Simulation summary

PBEsol gives BaScGeH (P3m1, trigonal) (keeping the BaAlGeH lattice) (remark: doubtful) a mean high-frequency relative permittivity of 14.37 and a long-wavelength refractive index n∞ averaged over polarisation directions of 3.790.
rigid-ion Morse (force field) predicts that ordered Mg0.5Zn0.5O (R3m, rhombohedral) ((0001)-plane biaxial strain: -4.5%, cell clamped out of plane) has a strain-induced change in total energy of 52.46 meV/atom and a mean in-plane stress (negative in compression) of -17.35 GPa.
PBEsol predicts that LaTaO4 (P2/c) has a crystal density of 7.835 g/cc, an average nearest-neighbor distance of 2.006 Å, an a-axis lattice constant of 5.298 Å, a unit cell dimension b of 5.669 Å, a lattice parameter c of 5.458 Å and an interaxial angle β in the conventional cell of 97.06 deg.
PBE gives ordered CdS0.75Se0.25 (Pmm2, orthorhombic) an a-axis lattice constant of 4.238 Å, a unit cell dimension b of 8.481 Å, a lattice parameter c of 5.988 Å, a crystal density of 4.821 g/cc, an average nearest-neighbor distance of 2.580 Å and a minimum first-shell coordination distance d_min of Cd of 2.564 Å.
PBE predicts that TlNaTiF6 (F-43m, cubic) has a static dielectric constant ε0 of 10.
RPBE predicts that Ni6CSi2 (P-62m, hexagonal) has a N(E) within ~0.2 eV of EF of 0.290 states/eV per atom.
PET-OMAD-S (machine-learned potential) predicts that Si5C3Ge2 (R3m, rhombohedral) has an E_f of 0.1 eV/atom.
PBE gives sodium lithium sulfate (P63, hexagonal) a V/N of 13 Å^3/atom. In experiments on NaLiSO4 (P31c), the volume is 11.83 Å³/atom (296 K, diffraction).
PBEsol predicts that InGa2AlO6 (R3) (-2% uniaxial strain along [11-20]) (remark: doubtful) has a directionally averaged hole effective mass (harmonic mean) of 1.532 m_e.
TPSS predicts that GeSi2N4 (R3m, rhombohedral) (P = 8 GPa) has a calculated bandgap energy of 2.8 eV.
PBEsol+U gives TaVMo2O11 (R3m, rhombohedral) (keeping the TaNbMo2O11 lattice) a calculated Eg (direct) of 1.318 eV.
SevenNet-l3i5 (machine-learned potential) predicts that RuVO4 (Cmmm, orthorhombic) has a lowest Γ-point phonon frequency excluding acoustic modes (imaginary reported as negative) of 102.1 cm^-1.
LDA gives wüstite (iron monoxide) (+2.4% (111) biaxial strain) a V/N of 9 Å^3/atom. Experiment gives unstrained FeO (Fm-3m) a volume of 10.12 Å³/atom (298 K, diffraction).
PBEsol predicts that Ti3VC2N2 (Cm, monoclinic) (-1.2% (001) biaxial strain) has a distance from V to its farthest first-shell neighbor of 2.145 Å and a strain along the (001) plane normal of 0.661 %.
PBEsol gives In2Ga3B3N8 (Pm, monoclinic) an electron effective mass of 0.26 m_e.
PBEsol gives a sheet of ordered PbS0.5Se0.5 (remark: doubtful) an ionization energy of 4.3 eV.